Calculated properties

| Formula | Space group | System | Theory | Remark | Result | measured |
|---|---|---|---|---|---|---|
| Ti2Ni | I4/mmm | -1.2% biaxial strain in the (001) plane | r2SCAN | - | average volume per atom 14 Å³/atom | unstrained Ti2Ni (Fd-3m): volume 15.11 Å³/atom (diffraction) |
| Rb2LiIrF6 | Fm-3m | - | rev-vdW-DF2 | - | theoretical band-gap energy 2.1 eV | - |
| AgAlO2 | P63/mmc | +2.25% shear strain between [11-20] and [0001] | HSE06 | - | theoretical band-gap energy 2.9 eV | unstrained AgAlO2 (Pna21): band gap 2.95 eV (powder) |
| titanium aluminide | P21/m, #11 | - | r2SCAN | doubtful | mean Fermi velocity ⟨v_F⟩ 2.365 10⁵ m/s | - |
| NiAs-type niobium monosulfide | - | +3% (10-10) biaxial strain, out-of-plane dimension fixed | vdW-DF3-opt1 | - | min. optical phonon freq. at Γ (imag. as negative) 121.5 cm^-1 | - |
| NaAgTe | F-43m | - | PBEsol | - | E_f -0.4 eV atom⁻¹ | - |
| rock-salt magnesium telluride | - | +3% equibiaxial strain in (111) | LAK | - | strain energy 15.37 meV/atom; average in-plane stress (tensile positive) 2.862 GPa | - |
| NdRuSi3 | I4mm | - | PBEsol | without LO-TO splitting | highest-frequency Γ mode without LO–TO splitting 410 cm^-1 | - |
| Re4S4Te3Se | R3m, #160 | - | MACE-MPA-0 (machine-learned potential) | - | average volume per atom 21 Å³/atom | - |
| MgB2SiO6 | R-3, #148 | - | HSE06 | - | theoretical lowest direct band-gap energy E_dir 8.120 eV | - |
| GaAl3N3P | Amm2, #38 | - | PET-OMat-S (machine-learned potential) | without LO-TO splitting | highest-frequency Γ mode without LO–TO splitting 584 cm^-1 | - |
| indium(I) selenide | P-3m1, #164 | - | HSE03 | - | theoretical band-gap energy 0.0 eV | - |